Task: estimate the r²SCAN+U+rVV10 result for BaMnO(BO3) (space group No. 62) (remark: the magnetic order is undecided).
Answer: net spin moment 0.6 μB/atom

Task: estimate the r²SCAN+rVV10 result for CsNbO3 (space group No. 99).
Answer: rigidity modulus 32.7 GPa and Young's modulus (Y) 85.5 GPa

Q: What does r²SCAN+rVV10 give for LaZrPN4 (space group No. 11)?
A: The net spin moment is 0.0 μB/atom.

Task: estimate the r²SCAN+rVV10 result for MnMoO4 (space group C2/m).
Answer: ΔE_f -2.2 eV per atom
As measured, MnMoO4 (monoclinic, C2/m) has a formation enthalpy of -1191.6 kJ/mol, or -2.0584 eV/atom (298 K).

Q: What does r²SCAN give for RbAuF4 (space group No. 140)?
A: The average volume per atom is 19 A^3/atom.
Experiment gives it a volume of 18.86 Å³/atom (diffraction).

Task: estimate the r²SCAN result for delafossite CoPdO2 (space group R-3m).
Answer: ΔE_f -1.1 eV per atom

Task: estimate the PBE result for Nb2Fe4Co7 (space group R-3m).
Answer: ΔE_f 0.0 eV per atom

Q: What does r²SCAN give for TiNbSi (space group No. 129)?
A: The ΔE_f is -0.7 eV per atom.